- trigonal Mo3NbS4Se4 (P3m1, No. 156): PBE+D3(BJ) lattice constant a 3.251 Å, lattice constant c 24.56 Å, mass density 6.092 g cm⁻³, average nearest-neighbor distance ⟨dNN⟩ 2.469 Å
- rhombohedral ScAlN2 (R-3m, No. 166): TPSS mean atomic volume 9.9 Å³/atom
- MgCdCu4Si2Se8 (Pm), -2% biaxial strain in the (001) plane: DFT-PBEsol theoretical bandgap energy 0.67 eV
- tetragonal Al3AsSb2 (P-4m2, No. 115), uniaxially strained by +0.75% along [001]: DFT-PBE harmonic mean of the directional hole effective masses 0.167 m0, E(ε) − E(0) 0.278 meV per atom, stress along the uniaxial loading direction (positive for tension) 0.440 GPa
- tetragonal LaScAl2O6 (I-42m, No. 121): DFT-PBEsol conduction-band effective mass 1.30 m0
- cubic WO3, +2.4% biaxial strain in (001), no Poisson relaxation: DFT-r2SCAN average nearest-neighbor distance ⟨dNN⟩ 1.927 Å, minimum first-shell coordination distance d_min of W 1.904 Å, longest W–X distance (X = first-shell neighbor) 1.950 Å
- hexagonal Ni2In (P63/mmc): DFT-PBEsol density of states within about 0.2 eV of the Fermi energy 0.684 states/eV per atom
- wurtzite AlAs (P63mc, No. 186): DFT-PBEsol heat of formation -0.43 eV atom⁻¹ [lab value: AlAs (F-43m): formation enthalpy = -27.8 kcal/mol (298 K)]
- Sc5GaN6 (P4/mmm), +1% biaxial strain in the (001) plane: DFT-PBEsol relative change in the (001) interplanar spacing -0.599 %
- trigonal Cd4Zn2SSe5 (P3m1, No. 156): LAK theoretical minimum vertical band gap 1.524 eV
- Sn7Si (P-43m): DFT-PBE mean atomic volume 34.3 Å³/atom
- tetragonal SrTiO3 (P4mm, No. 99): DFT-PBEsol mean atomic volume 11.8 Å³/atom [lab value: SrTiO3 (Pm-3m): volume = 11.91 Å³/atom (diffraction)]
- C15 NbCo2 (Fd-3m), +3% biaxial strain in the (001) plane: DFT-PBE density of states within about 0.2 eV of the Fermi energy 1.647 states/eV per atom, spin polarization near EF -10.73 %, maximum site-projected spin moment 0.329 μ_B, mean biaxial stress (tension positive) 9.541 GPa
- 2H-CuAlO2, pressure: 12 GPa: HSEsol theoretical minimum vertical band gap 3.787 eV
- monoclinic Ga3SeS2 (C2/m, No. 12): DFT (LDA) harmonic mean of the directional hole effective masses 0.280 m0
- rock-salt GaN (Fm-3m, No. 225): PET-OMat-S (machine-learned potential) relative energy vs. the wurtzite polymorph 474.1 meV per atom
- LaScBiAlO6 (R3), -2.4% uniaxial strain along [1-100]: DFT-PBE lattice constant c 13.98 Å, mass density 6.457 g cm⁻³, average nearest-neighbor distance ⟨dNN⟩ 2.035 Å, minimum first-shell coordination distance d_min of Sc 2.081 Å, longest Sc–X distance (X = first-shell neighbor) 2.234 Å, mean lateral strain ε_lat 0.754 %
- SiC (P3m1): HSEsol theoretical bandgap energy 2.60 eV [lab value: SiC (6H, P63mc): band gap = 2.9 eV]
- trigonal InGaN2 (P3m1, No. 156), +3% shear deformation between [11-20] and [1-100]: PET-OMat-S (machine-learned potential) E(ε) − E(0) 2.864 meV per atom, stress in shear 2.184 GPa
- orthorhombic Ti2N2O (Cmc21, No. 36): DFT-PBEsol mean atomic volume 16.3 Å³/atom
- Ag2Li2Ta3NbO12 (R3), -1.6% biaxial strain in the (0001) plane: PET-OMat-S (machine-learned potential) E(ε) − E(0) 3.947 meV per atom, mean biaxial stress (tension positive) -3.382 GPa
- tetragonal Sr2ZrPbO6 (I4/m, No. 87): SCAN (remark: doubtful: it includes the strain energy of another functional's geometry) energy relative to the Amm2 phase -68.68 meV per atom
- monoclinic PtNi3Ge4 (Pm, No. 6), +4.5% isotropic strain within the (001) plane: vdW-DF-cx DOS(EF) 0.309 states/eV per atom
- trigonal PbSi5C5Sn (P3m1, No. 156), +0.8% isotropic strain within the (0001) plane: rev-vdW-DF2 density of states within about 0.4 eV of the Fermi energy 0.135 states/eV per atom, E(ε) − E(0) 2.310 meV per atom, mean biaxial stress (tension positive) 3.393 GPa
- cubic CuAl (Pm-3m, No. 221): DFT (LDA) density of states within about 0.2 eV of the Fermi energy 0.306 states/eV per atom, average vF 9.003 10⁵ m/s, elastic stiffness constant C11 133.2 GPa, elastic stiffness constant C12 141.5 GPa, elastic stiffness constant C44 55.53 GPa
- ScAsSe2Te (R3m): PBE+D3(BJ) conduction-band effective mass 1.00 m0
- rhombohedral Mg2HfGeO6 (R3, No. 146): DFT-PBE (remark: doubtful) harmonic mean of the directional hole effective masses 1.714 m0
- trigonal In2GaP3 (P3m1, No. 156), constrained to the In2AlP3 lattice: DFT-PBEsol theoretical minimum vertical band gap 0.531 eV
- trigonal WSiC2 (P3m1, No. 156), +4.5% shear deformation between [1-100] and [0001]: PET-OMat-S (machine-learned potential) E(ε) − E(0) 2.907 meV per atom, stress in shear 1.839 GPa
- Cu3CoN (R3m): DFT (LDA) (remark: doubtful: it includes the strain energy of another functional's geometry) heat of formation 0.37 eV atom⁻¹
- hexagonal RhSn (P63/mmc, No. 194): CHGNet 0.3.0 (machine-learned potential) min. optical phonon freq. at Γ (imag. as negative) 65.55 cm^-1
- hexagonal WMoSe4 (P-6m2, No. 187), +1.5% isotropic strain within the (0001) plane: PBE+D3(BJ) (remark: without LO-TO splitting) highest Γ-point phonon frequency 344 cm^-1